{"compound": "monoclinic Lu2YLaO6", "space_group": "No. 6", "system": "ε_[100] = -2%, uniaxial", "method": "DFT-PBEsol", "remark": "doubtful", "hole mass (harmonic mean over directions) [m_e]": 1.118}
{"compound": "cubic TaGe", "space_group": "No. 216", "system": "pressurized to 4 GPa", "method": "DFT-PBE", "density of states within about 0.2 eV of the Fermi level [states/eV per atom]": 0.767, "mean Fermi velocity [10⁵ m/s]": 4.037}
{"compound": "SnSSe", "system": "nanosheet", "method": "DFT-PBE", "mean in-plane Young's modulus of the sheet [N/m]": 59.21}
{"compound": "cubic PdKCsF6", "space_group": "No. 216", "method": "PET-OMAD-S+D3(BJ) (machine-learned potential)", "lowest optical phonon at the zone centre (negative if imaginary) [cm⁻¹]": 62.53}
{"compound": "B1 gallium mononitride", "method": "DFT-r2SCAN", "volume [Å³ per atom]": 9.4, "observed": "GaN (P63mc): volume = 11.52 Å³/atom (diffraction)"}
{"compound": "trigonal ZnCdMgTe3", "space_group": "No. 156", "method": "r2SCAN+D3(BJ)", "calculated smallest direct gap [eV]": 1.391}
{"compound": "GeY2Sb2Te7", "space_group": "P3m1", "method": "HSE06@PBE", "calculated smallest direct gap [eV]": 0.836}
{"compound": "monoclinic ordered Sn0.5Ge0.25Si0.25O2", "space_group": "No. 6", "system": "+1% equibiaxial strain in (001)", "method": "GW (G0W0@PBE)", "calculated smallest direct gap [eV]": 2.647}
{"compound": "orthorhombic Sn3AlV12", "space_group": "No. 47", "method": "DFT-PBE", "volume [Å³ per atom]": 14.9}
{"compound": "Cd2ZnTe3", "space_group": "I-4m2", "system": "-3% biaxial strain in the (001) plane", "method": "PW91", "volume [Å³ per atom]": 33.7}
{"compound": "Rb3NaCo2F8", "space_group": "P-3m1", "method": "PBE+U", "largest spin moment on one atom [μB]": 2.740}
{"compound": "orthorhombic VW2Ti3N6", "space_group": "No. 38", "system": "pressurized to 6 GPa", "method": "DFT-PBE", "density of states within about 0.4 eV of the Fermi level [states/eV per atom]": 0.415}
{"compound": "anatase (titanium(IV) oxide)", "system": "sheared by +1.5% between the [110] and [001] axes", "method": "DFT (LDA)", "calculated band gap [eV]": 2.04, "observed": "unstrained TiO2 (anatase, I41/amd): band gap = 3.2 eV (bulk value)"}
{"compound": "rhombohedral ordered Ge0.2Si0.8C", "space_group": "No. 160", "method": "GFN1-xTB (tight binding)", "hole mass (harmonic mean over directions) [m_e]": 0.683, "shear modulus (Hill average) [GPa]": 131.6, "Young's modulus (Hill average) [GPa]": 322.8, "elastic constant C11 [GPa]": 396.5, "elastic constant C12 [GPa]": 110.7}
{"compound": "monoclinic ordered Ge0.375Si0.625", "space_group": "No. 8", "system": "ε_[100] = +1.5%, uniaxial", "method": "GFN1-xTB (tight binding)", "remark": "doubtful: the gap is so narrow that the bands may be inverted", "mean electron effective mass [electron masses]": 0.29}
{"compound": "monoclinic PdPt3Ge2Si2", "space_group": "No. 6", "system": "+1.5% equibiaxial strain in (010)", "method": "DFT (LDA)", "volume [Å³ per atom]": 15.4}
{"compound": "CSi3", "space_group": "P3m1", "method": "PET-OMAD-S (machine-learned potential)", "lowest optical phonon at the zone centre (negative if imaginary) [cm⁻¹]": 163.2}
{"compound": "trigonal Ta2Hf4CN5", "space_group": "No. 164", "method": "DFT-r2SCAN", "calculated band gap [eV]": 0.00}
{"compound": "rock-salt thallous bromide", "method": "HSE06@PBE", "calculated smallest direct gap [eV]": 2.947, "observed": "TlBr (Pm-3m): smallest direct gap = 3.05 eV (optical)"}
{"compound": "cubic magnesium fluorozirconate", "system": "pressurized to 5 GPa", "method": "DFT-PBE", "lowest optical phonon at the zone centre (negative if imaginary) [cm⁻¹]": -78.56, "mean electronic relative permittivity": 2.025}
{"compound": "TiSiO4", "space_group": "P2", "method": "DFT-PBE", "volume [Å³ per atom]": 16.7}
{"compound": "trigonal ordered In0.25Ga0.75Te", "space_group": "No. 156", "system": "+0.8% equibiaxial strain in (0001)", "method": "PBE+D3(BJ)", "lattice constant a [Å]": 4.166, "lattice constant c [Å]": 16.69, "density [g/cm³]": 5.524, "mean distance to the nearest neighbour [Å]": 2.633, "shortest distance from In to its first shell of neighbours [Å]": 2.610, "longest distance from In to its first shell of neighbours [Å]": 2.819}
{"compound": "tetragonal vanadyl molybdate (VMoO5)", "space_group": "No. 107", "method": "DFT-PBE", "remark": "doubtful", "formation energy [eV per atom]": -1.98}
{"compound": "ordered PbS0.5Se0.5", "system": "nanosheet, uniaxially strained by +1% along a shortest lattice vector", "method": "DFT (LDA)", "remark": "doubtful", "ionization potential [eV]": 4.59}
{"compound": "MgCdZn2Te4", "space_group": "P-4m2", "method": "MACE-MPA-0 (machine-learned potential)", "shear modulus (Hill average) [GPa]": 15.14, "Young's modulus (Hill average) [GPa]": 40.23, "elastic constant C11 [GPa]": 64.30, "elastic constant C12 [GPa]": 18.25, "elastic constant C13 [GPa]": 33.53, "elastic constant C33 [GPa]": 53.85}
{"compound": "monoclinic ordered MgGe0.5Si0.5O3", "space_group": "No. 9", "system": "ε_[010] = +3.6%, uniaxial", "method": "DFT-PBE", "volume [Å³ per atom]": 11.9}
{"compound": "rhombohedral InSbSe3", "space_group": "No. 160", "system": "pressurized to 8 GPa", "method": "DFT-r2SCAN", "volume [Å³ per atom]": 22.6}
{"compound": "GaAl2B3N6", "space_group": "P3m1", "system": "+4.5% shear strain between [11-20] and [1-100]", "method": "AM05", "calculated band gap [eV]": 3.29}
{"compound": "rhombohedral ordered GaSb0.8As0.2", "space_group": "No. 160", "method": "DFT-PBEsol", "remark": "doubtful", "density of states within about 0.2 eV of the Fermi level [states/eV per atom]": 0.028}
{"compound": "Ge3Si", "space_group": "P3m1", "method": "rSCAN", "lowest optical phonon at the zone centre (negative if imaginary) [cm⁻¹]": 67.28}
{"compound": "monoclinic V4NiPt2Co", "space_group": "No. 6", "method": "DFT (LDA)", "density of states within about 0.2 eV of the Fermi level [states/eV per atom]": 1.308, "largest spin moment on one atom [μB]": 0.001}
{"compound": "trigonal InGa5N6", "space_group": "No. 156", "system": "(0001)-plane biaxial strain: +1%, cell clamped out of plane", "method": "DFT-r2SCAN", "mean distance to the nearest neighbour [Å]": 1.966, "shortest distance from N to its first shell of neighbours [Å]": 1.932, "longest distance from N to its first shell of neighbours [Å]": 2.189}